{"formula": "(1 0 1) Rh2SrAs2 surface", "sg": "I4/mmm", "case": "7.6 Å film", "xc": "r2SCAN+SOC", "remark": "doubtful: it includes the strain energy of another functional's geometry", "surface energy [J/m^2]": 0.83}
{"formula": "zinc-blende BP", "sg": "F-43m, #216", "case": "Cu-for-B substitution, 6.25% Cu doping", "xc": "HSE06", "theoretical max. energy gap near EF [eV]": 1.198, "theoretical energy gap between occupied and unoccupied states [eV]": 0.000, "observed": "undoped BP (F-43m): band gap = 2.0 eV (300 K)"}
{"formula": "(11-20) Zn4SSe2Te surface", "sg": "R3m", "case": "10.0 Å film", "xc": "Stillinger-Weber (force field)", "surface energy [J/m^2]": 0.85}
{"formula": "Pb2NaCsBr6", "sg": "R3", "case": "Br_Pb^{0} defect (site 1 of 2), 40-atom cell", "xc": "r²SCAN", "theoretical max. energy gap near EF [eV]": 2.150, "theoretical energy gap between occupied and unoccupied states [eV]": 0.000}
{"formula": "Zn2Si2As3Sb", "sg": "C2", "case": "Bi_Sb defect, 1 in 4", "xc": "mBJ", "theoretical max. energy gap near EF [eV]": 1.329, "theoretical energy gap between occupied and unoccupied states [eV]": 1.329}
{"formula": "GaAl4PAs4", "sg": "Imm2", "xc": "HLE17", "harmonic average of the effective mass of holes over crystal directions [m_e]": 0.281}
{"formula": "stannite-type SnZnCu2S4", "xc": "mBJ", "theoretical energy gap between occupied and unoccupied states [eV]": 0.562}
{"formula": "half-Heusler IrTiAs", "xc": "HSE06", "theoretical lowest direct band-gap energy E_dir [eV]": 1.586, "harmonic average of the effective mass of holes over crystal directions [m_e]": 0.417}
{"formula": "Al2MoO6", "sg": "P42/mnm", "xc": "PBEsol", "elastic Debye temperature θD [K]": 804.0}
{"formula": "HgPo", "sg": "Fm-3m", "xc": "PET-MAD-S 1.6 (machine-learned potential)", "compression modulus [GPa]": 44}
{"formula": "Ca2Mg6Y", "sg": "P6/mmm", "xc": "PBEsol", "remark": "without LO-TO splitting", "highest-frequency Γ mode without LO–TO splitting [1/cm]": 241}
{"formula": "(0 1 0) In4AuPdSr2 surface", "sg": "Amm2", "case": "6.8 Å film", "xc": "rev-vdW-DF2", "theoretical band gap [eV]": 0.00}
{"formula": "RbNa2TaSe4", "sg": "I-42m", "xc": "r2SCAN+D3(BJ)", "harmonic average of the effective mass of holes over crystal directions [m_e]": 1.071}
{"formula": "In8N3As5", "sg": "I-4m2", "case": "Si_As defect (site 1 of 2), 1 in 10", "xc": "r²SCAN", "substitution energy E_sub [eV]": 1.57}
{"formula": "(10-10) Tl3OAt surface", "sg": "P63/mmc", "case": "12.4 Å film", "xc": "r2SCAN+D4", "surface energy [J/m^2]": 0.19}
{"formula": "(11-20) CdScCsCl6 surface", "sg": "P312", "case": "6.7 Å film", "xc": "HSE06", "valence band maximum below the vacuum level [eV]": 8.42}
{"formula": "Zn2CdSeTe2", "sg": "I-4m2", "case": "V_Se^{0} defect, 30-atom cell", "xc": "HSE06", "theoretical max. energy gap near EF [eV]": 2.043, "theoretical energy gap between occupied and unoccupied states [eV]": 2.043}
{"formula": "Ir9Ti2Sc", "sg": "P4/mmm", "case": "Ti_Sc^{0} defect, 48-atom cell", "xc": "SOGGA11", "average DOS within approximately ±0.4 eV of the Fermi level [states/eV per atom]": 0.823}
{"formula": "In6Pt4Ba", "sg": "P-6m2", "case": "Pb_In defect (12-fold site), 1 in 18", "xc": "HISS", "average DOS within approximately ±0.4 eV of the Fermi level [states/eV per atom]": 0.273}
{"formula": "Fe2Cs2TeI7", "sg": "P1", "case": "far pair", "xc": "WC", "remark": "not the ground state", "theoretical energy gap between occupied and unoccupied states [eV]": 0.142}
{"formula": "Mg2IrSi2", "sg": "P4/mbm", "xc": "MACE-MPA-0 (machine-learned potential)", "minimum optical phonon frequency ω_min at the Γ point (imaginary modes negative) [1/cm]": -56.57}
{"formula": "(0 1 0) AuScY2 surface", "sg": "Imm2", "case": "5.1 Å film", "xc": "r²SCAN", "average DOS within approximately ±0.2 eV of the Fermi level [states/eV per atom]": 1.926}
{"formula": "AuNa3K2O4", "sg": "C2/m", "case": "V_K^{0} defect, 30-atom cell", "xc": "r2SCAN+D3(BJ)-ATM", "M_tot per cell [μ_B]": 1, "maximum local spin moment [μ_B]": 0.114}
{"formula": "BiZr2As", "sg": "P63/mmc", "case": "In_Bi defect, 1 in 8", "xc": "HISS", "average DOS within approximately ±0.4 eV of the Fermi level [states/eV per atom]": 0.352}
{"formula": "Ca4GeS5", "case": "(100) film, about 9 Å thick (on the ordered crystal's own axes), with Pb for the outermost Ca", "xc": "PBEsol", "electron affinity χ [eV]": 2.75}
{"formula": "ScY2As2", "sg": "P4/mbm", "case": "As_i^{0} defect, 30-atom cell, from the pure elements", "xc": "r2SCAN+SOC", "remark": "doubtful: it includes the strain energy of another functional's geometry", "defect formation energy [eV]": -1.47}
{"formula": "Cu4Ni3Hf2", "sg": "C2/m", "case": "Zr_Hf defect, 1 in 8", "xc": "r²SCAN", "average DOS within approximately ±0.4 eV of the Fermi level [states/eV per atom]": 0.505}
{"formula": "AlZn2Ti5", "sg": "I4/mmm", "xc": "PBEsol", "remark": "without LO-TO splitting", "highest-frequency Γ mode without LO–TO splitting [1/cm]": 322}
{"formula": "BiAsSe3", "sg": "R3m", "case": "sheet, 2 layers", "xc": "HSE06", "electron affinity χ [eV]": 4.93}
{"formula": "MnK2I2Cl4", "sg": "I4/mmm", "xc": "PET-OMat-S (machine-learned potential)", "cell volume per atom [Å3/atom]": 32.0}
{"formula": "GaAg2SrGe", "sg": "I4mm", "case": "Zn_Ag defect, 1 in 10", "xc": "PBEsol", "substitution energy E_sub [eV]": -0.15}
{"formula": "SnCaN2", "sg": "R-3m", "case": "Ca_Sn^{0} defect, 28-atom cell", "xc": "DD-r2SCANH", "remark": "doubtful: the moment doesn't fit the electron count, so bands are partly filled on this k-mesh", "theoretical max. energy gap near EF [eV]": 2.501, "theoretical energy gap between occupied and unoccupied states [eV]": 0.000, "M_tot per cell [μ_B]": 1.75, "maximum local spin moment [μ_B]": 0.189, "observed": "undoped SnCaN2 (R-3m): band gap = 2.3 eV (UV-vis diffuse reflectance)"}